DFT (LDA) predicts that IrFeZn6 [Pmm2, No. 25] (remark: not the ground state) has a net moment of 0.2 μB/atom.
DFT-r2SCAN predicts that CsCr5Se8 [C2/m, No. 12] (at 1.5 GPa) has a net moment of 1.1 μB/atom.
MS-B86bl gives MnZn2InN [P4/mmm, No. 123] (on the lattice of MnCo2InN) a net moment of 0.5 μB/atom.
MS-PBEl gives rock salt cobalt mononitride a net moment of 0.0 μB/atom.
PBEsol+SOC gives Co2In [P6_3/mmc, No. 194] a net moment of 0.9 μB/atom.
HSE12s gives inverse Heusler Fe2CoSi (remark: doubtful: the cells may be in different spin or electronic states, so their differences needn't come from the stated change) a net moment of 1.7 μB/atom. Experiment gives it a saturation moment per atom of 1.248 μB (inverse Heusler Xa (Hg2CuTi type)).
PBEsol+SOC predicts that Pt7Ni [Fm-3m, No. 225] has a net moment of 0.2 μB/atom.
DFT-PBEsol predicts that VMnGaC [P6_3mc, No. 186] has a net moment of 0.4 μB/atom.
HSE12s predicts that RbAmO2F2 [R-3m, No. 166] (+1.5% biaxial strain in the (11-20) plane) has a net moment of 0.7 μB/atom.
DFT-HSE06 predicts that NiCO5 [P1, No. 1] (spins parallel) has a net moment of 0.3 μB/atom.
GAM gives Sc2MnCuPb4 [Amm2, No. 38] a net moment of 0.4 μB/atom.
DFT-PBEsol predicts that CeAu6Si2 [P4/mmm, No. 123] has a net moment of 0.1 μB/atom.
DFT-HSE06 predicts that BaCuMnTe3 [P21/m] has a net moment of 0.7 μB/atom.
TASK gives ZnNiO2 [Pmmm, No. 47] a net moment of 0.0 μB/atom.
AM05 predicts that RbIn2TiCl6 [R3, No. 146] has a net moment of 0.1 μB/atom.
PBEsol+SOC gives Mn3Ge [Pm-3m, No. 221] (+4.5% shear strain between [001] and [110]) a net moment of 1.2 μB/atom. Measurements on unstrained Mn3Ge (D0_22, I4/mmm) find a saturation moment per atom of 0.23 μB (298 K, composition Mn3.4Ge).
v2-sregTM predicts that SmFe2C2 [I4/mmm, No. 139] (+1.5% biaxial strain in the (100) plane) has a net moment of 1.0 μB/atom.
DFT (LDA) gives β-cobalt metal (spins tetrahedral) a net moment of 0.0 μB/atom. Measurements on Co (close-packed cubic, Fm-3m) find a saturation moment per atom of 1.7 μB.
AM05 gives Pt5NiZn4 [P4/mmm] a net moment of 0.1 μB/atom.
DFT-PBEsol gives FePd4Ni4 [I4/mmm, No. 139] (+1.5% biaxial strain in the (110) plane) a net moment of 0.8 μB/atom.
rVV10 gives MoVPt2Se8 [P2/m] a net moment of 0.1 μB/atom.
DFT-r2SCAN predicts that CrGa [Fd-3m, No. 227] (on the lattice of CrAl) has a net moment of 0.0 μB/atom.
MN15-L predicts that L12 Fe3Ga (-2.25% uniaxial strain along [111], other dimensions held) has a net moment of 1.9 μB/atom.
DFT (LDA) gives V3NbFe2 [P4/mmm, No. 123] a net moment of 0.2 μB/atom.
PBEsol+SOC gives Mg3ZnV2O8 [R-3m, No. 166] (+2.4% uniaxial strain along [0001]) a net moment of 0.1 μB/atom.
DFT-r2SCAN predicts that Na2ScRuO6 [P4/mmm, No. 123] (P4/mmm order with 33% unlike pairs) (remark: doubtful) has a net moment of 0.1 μB/atom.
TM gives InMnAu2 [Fm-3m, No. 225] a net moment of 1.0 μB/atom.
MGGAC gives Mn2Sn [P-62m, No. 189] (spins ferromagnetic) a net moment of 2.4 μB/atom. In the lab, Mn2Sn (P63/mmc) shows a saturation moment per atom of 0.9 μB.
r2SCAN+rVV10 gives CuFeBr2I2 [P1, No. 1] (-2% biaxial strain in the (010) plane) a net moment of 0.0 μB/atom.
LDA (VWN) predicts that FePd3 [Pmmn, No. 59] (spins up-down-up-down) has a net moment of 0.0 μB/atom. Experiment gives FePd3 (Cu3Au type, Pm-3m) a saturation moment per atom of 1 μB (approximate value).
DFT-HSE06 gives Pu2Pt2Pb [P4/mbm] a net moment of 2.1 μB/atom.
SCAN predicts that MnCo3Al2 [P4/mmm] has a net moment of 0.8 μB/atom.